[r2SCAN0] Ga5AlN5As in P3, No. 143: calculated largest energy gap near the Fermi level = 3.396 eV, calculated E_gap (HOMO-LUMO) = 3.396 eV
[HSE03] HoH3O3 in P63/m, neutral Ho vacancy, 28-atom cell: calculated largest energy gap near the Fermi level = 1.038 eV, calculated E_gap (HOMO-LUMO) = 0.393 eV, net spin magnetisation per cell = 15 μB, maximum spin magnetic moment on a single atom = 4.505 μB
[hybrid DFT (HSE06)] cubic scandium oxide: calculated largest energy gap near the Fermi level = 5.716 eV, calculated E_gap (HOMO-LUMO) = 5.716 eV [lab value: band gap 6.0 eV (cubic)]
[hybrid DFT (HSE06)] Mg2Cd2S3Se in Cmmm, No. 65, neutral V_Se, 32-atom cell: calculated largest energy gap near the Fermi level = 1.605 eV, calculated E_gap (HOMO-LUMO) = 1.605 eV
[r2SCANh+SOC] Cd2Hg2S3Se in Pm, No. 6, Te_S (site 1 of 3), 1 in 12: calculated largest energy gap near the Fermi level = 0.853 eV, calculated E_gap (HOMO-LUMO) = 0.853 eV
[hybrid DFT (HSE06)] YSc6N7 in Immm, No. 71, S_N (site 4 of 4), 1 in 14: calculated largest energy gap near the Fermi level = 0.886 eV, calculated E_gap (HOMO-LUMO) = 0.000 eV
[HLE16] bismuth tungstate in P42/mnm, No. 136, neutral H_i, 36-atom cell: calculated largest energy gap near the Fermi level = 2.244 eV, calculated E_gap (HOMO-LUMO) = 2.244 eV
[hybrid DFT (HSE06)] Zn7S5Se2 in Imm2, No. 44, neutral V_Se, 28-atom cell: calculated largest energy gap near the Fermi level = 2.436 eV, calculated E_gap (HOMO-LUMO) = 2.436 eV
[r2SCAN+D3(BJ)] tetradymite-type Sb2SeTe2 in R-3m, No. 166, Si_Te, 1 in 14: calculated largest energy gap near the Fermi level = 0.220 eV [lab value: undoped Sb2SeTe2 (R-3m): band gap 0.34 eV (296 K, optical transmission)]
[WC] ilmenite-type lithium niobate, Fe_Li, 1 in 8: calculated largest energy gap near the Fermi level = 1.261 eV, calculated E_gap (HOMO-LUMO) = 0.000 eV [lab value: undoped LiNbO3 (R3c): band gap 4.0 eV (approximate)]
[HSE06+D3(BJ)] Sb2OSSe in C2/m, No. 12, neutral V_Se, 30-atom cell: calculated largest energy gap near the Fermi level = 1.298 eV, calculated E_gap (HOMO-LUMO) = 1.298 eV
[HSE06+SOC] Rb2MnBr4 in I4/mmm, S substituting for Br (next to 1 Mn), 1 in 16: calculated largest energy gap near the Fermi level = 2.405 eV, calculated E_gap (HOMO-LUMO) = 1.356 eV, net spin magnetisation per cell = 0.999 μB, maximum spin magnetic moment on a single atom = 4.520 μB, largest magnitude of the atomic orbital moment μ_L = 0.009 μB
[HSEsol] ScTl2BiSe4 in P2/m, No. 10: calculated largest energy gap near the Fermi level = 0.730 eV, calculated E_gap (HOMO-LUMO) = 0.730 eV
[AM05] Ba2BiTaO6 in R-3, Ir substituting for Ta, 1 in 4: calculated largest energy gap near the Fermi level = 1.388 eV, calculated E_gap (HOMO-LUMO) = 0.000 eV [lab value: Ba2BiTaO6 (R-3): band gap 3.2 eV (film, 40 nm, optical absorption)]
[DFT (PBEsol)] La3YO6 in R-3, Lu substituting for La, 1 in 12: calculated largest energy gap near the Fermi level = 3.722 eV, calculated E_gap (HOMO-LUMO) = 3.722 eV
[hybrid DFT (HSE06)] copper aluminum ditelluride in I-42d, No. 122, Be_Al, 1 in 8: calculated largest energy gap near the Fermi level = 2.202 eV, calculated E_gap (HOMO-LUMO) = 0.000 eV [lab value: undoped CuAlTe2 (chalcopyrite, I-42d): band gap 2.06 eV (300 K)]